DFT results

[DFT-HSE06] NaLiTa2O6 (R3, no. 146), R3 chemical order, 100% hetero-pairs: atomic volume = 11.3 Å3/atom
[SCAN+rVV10] ScTiHfN (P-3m1, no. 164): atomic volume = 15.8 Å3/atom
[DFT-r2SCAN] cesium hexafluoroscandate (Fm-3m, no. 225): atomic volume = 22.4 Å3/atom
[DFT-r2SCAN] Sr3In2Cu2O5Se2 (I4/mmm): atomic volume = 16.8 Å3/atom
[DFT-PBEsol] U2Cu2In (P4/mbm, no. 127) (remark: not the ground state): atomic volume = 19.3 Å3/atom
[DFT-PBEsol] Cr3PtN (P-4m2, no. 115): atomic volume = 11.1 Å3/atom
[DFT-r2SCAN] SrCu3InS4 (Ama2): atomic volume = 20.2 Å3/atom
[DFT-PBEsol] ScCuAlSn (Pmmm, no. 47): atomic volume = 17.4 Å3/atom
[MACE-MPA-0 (machine-learned potential)] NaSO4 (P-1, no. 2): atomic volume = 13.7 Å3/atom; vs experiment: volume = 12.66 Å³/atom (150 K, diffraction)
[rev-vdW-DF2] ScGa2Sb3As6 (P3m1): atomic volume = 29.0 Å3/atom
[PET-OMat-S (machine-learned potential)] Cu2HgSnS2Se2 (P1, no. 1): atomic volume = 23.6 Å3/atom
[DFT-r2SCAN] TiZr3Rh4 (Pmmm, no. 47): atomic volume = 17.0 Å3/atom